Benchmark for wurtzite CdSe (P63mc)

### Lattice constant c
| source | value | notes |
|---|---|---|
| expt. | 7.01 Å | wurtzite, 300 K |
| expt. | 7.007 Å | wurtzite |
| expt. | 7.015 Å | 300 K |
| revTPSS | 7.07 Å | calculated |
| vdW-DF2 | 7.371 Å | calculated |
| DFT (PBEsol) | 7.03 Å | calculated |
| r2SCAN+rVV10 | 7.041 Å | calculated |
| optB86b-vdW | 7.092 Å | calculated |
| MS2 | 7.049 Å | calculated |
| DFT (PBE) | 7.154 Å | calculated |
| HSE06 hybrid DFT | 7.088 Å | calculated |
| RPBE | 7.254 Å | calculated |
| r2SCAN+D4 | 7.05 Å | calculated |
| DFT-LDA | 6.951 Å | calculated |
| PBE0 | 7.082 Å | calculated |
| r2SCAN meta-GGA | 7.083 Å | calculated |
| AM05 | 7.044 Å | calculated |

### Electronic dielectric constant
| source | value | notes |
|---|---|---|
| expt. | 6 | - |
| expt. | 5.8 | from reflectivity near 600 cm-1, infrared reflection |
| expt. | 6.1 | wurtzite, directional average |
| r2SCAN meta-GGA | 6.37 | calculated |
| BLYP | 8.66 | calculated |
| DFT-LDA | 8.19 | calculated |
| RPBE | 7.44 | calculated |
| r2SCAN, on the r2SCAN+rVV10 structure | 6.36 | calculated |
| DFT (PBEsol) | 7.88 | calculated |
| HSE06 hybrid DFT | 5.96 | calculated |
| PBE0 | 5.92 | calculated |
| HSE06+D3 | 5.94 | calculated |
| revPBE | 7.51 | calculated |
| r2SCAN+D3 | 6.36 | calculated |
| DFT (PBE) | 7.76 | calculated |
| PBE+D3 | 7.54 | calculated |
| r2SCAN+rVV10 and r2SCAN | 6.36 | calculated |

### C66
| source | value | notes |
|---|---|---|
| expt. | 14.3 GPa | hexagonal, 298 K, ultrasound |
| expt. | 14.45 GPa | single crystal, 298 K, constant electric field |
| expt. | 14.41 GPa | single crystal, 298 K |
| r2SCANh | 14.6 GPa | calculated |
| DFT (PBE) | 13.9 GPa | calculated |
| MS2 | 14.1 GPa | calculated |
| HSE06 hybrid DFT | 15.7 GPa | calculated |
| r2SCAN meta-GGA | 14.3 GPa | calculated |
| r2SCAN+D3 | 13.7 GPa | calculated |
| DFT-LDA | 15.1 GPa | calculated |
| revPBE | 13.8 GPa | calculated |
| vdW-DF-cx | 12.3 GPa | calculated |
| BLYP | 14.2 GPa | calculated |
| rVV10 | 12 GPa | calculated |
| BEEF-vdW | 13 GPa | calculated |
| B3LYP | 16.1 GPa | calculated |
| PBE0 | 15.8 GPa | calculated |

### Transverse speed of sound
| source | value | notes |
|---|---|---|
| expt. | 1.54 km/s | 300 K |
| DFT-LDA | 1.625 km/s | calculated |
| PET-OMAD-S (machine-learned potential) | 1.587 km/s | calculated |
| PBE+rVV10L | 1.581 km/s | calculated |
| SevenNet-l3i5 (machine-learned potential) | 1.578 km/s | calculated |
| HSE06 hybrid DFT | 1.715 km/s | calculated |
| r2SCAN+rVV10 | 1.58 km/s | calculated |
| DFT (PBE) | 1.664 km/s | calculated |
| r2SCAN+SOC | 1.645 km/s | calculated |
| PET-OMAD-S+D3(BJ) (machine-learned potential) | 1.49 km/s | calculated |
| DFT (PBEsol) | 1.623 km/s | calculated |
| MACE-MPA-0 (machine-learned potential) | 1.58 km/s | calculated |
| BLYP | 1.698 km/s | calculated |
| r2SCAN meta-GGA | 1.644 km/s | calculated |
| MS2 | 1.612 km/s | calculated |

### Volume
| source | value | notes |
|---|---|---|
| expt. | 28.05 Å³/atom | diffraction |
| r2SCAN+rVV10, at 300 K with vibrations | 28.52 Å³/atom | calculated |
| DFT-LDA | 27.34 Å³/atom | calculated |
| SCAN | 28.68 Å³/atom | calculated |
| PET-OMat-S (machine-learned potential) | 29.9 Å³/atom | calculated |
| revPBE+D3 | 28.01 Å³/atom | calculated |
| PET-OMat (a learned potential that was trained on PBE), at its own relaxed structure and not DFT's | 29.9 Å³/atom | calculated |
| SOGGA | 27.95 Å³/atom | calculated |
| BEEF-vdW | 30.6 Å³/atom | calculated |
| WC | 28.1 Å³/atom | calculated |
| LAK | 30.48 Å³/atom | calculated |
| HSE06 hybrid DFT | 29.01 Å³/atom | calculated |
| r2SCAN meta-GGA | 28.89 Å³/atom | calculated |
| DFT (PBEsol) | 28.24 Å³/atom | calculated |
| PET-MAD-S 1.6 (machine-learned potential) | 28.84 Å³/atom | calculated |

### Bulk modulus
| source | value | notes |
|---|---|---|
| expt. | 53 GPa | wurtzite |
| expt. | 55 GPa | - |
| expt. | 53.4 GPa | - |
| expt. | 53.2 GPa | ultrasonics |
| vdW-DF3-opt2 | 48.9 GPa | calculated |
| DFT (PBEsol) | 52.13 GPa | calculated |
| revPBE+D3(BJ) | 52.41 GPa | calculated |
| WC | 52.85 GPa | calculated |
| r2SCAN+D3 | 53.6 GPa | calculated |
| PBE0 | 50.6 GPa | calculated |
| RPBE | 39 GPa | calculated |
| DFT (PBE) | 45.08 GPa | calculated |
| DFT-LDA | 58.15 GPa | calculated |
| HSE06 hybrid DFT | 50.1 GPa | calculated |
| PBE+rVV10L | 47.99 GPa | calculated |
| vdW-DF-cx | 50.5 GPa | calculated |
| RPA, on the r2SCAN+rVV10 structure | 54.4 GPa | calculated |
| PBE+D4 | 48.88 GPa | calculated |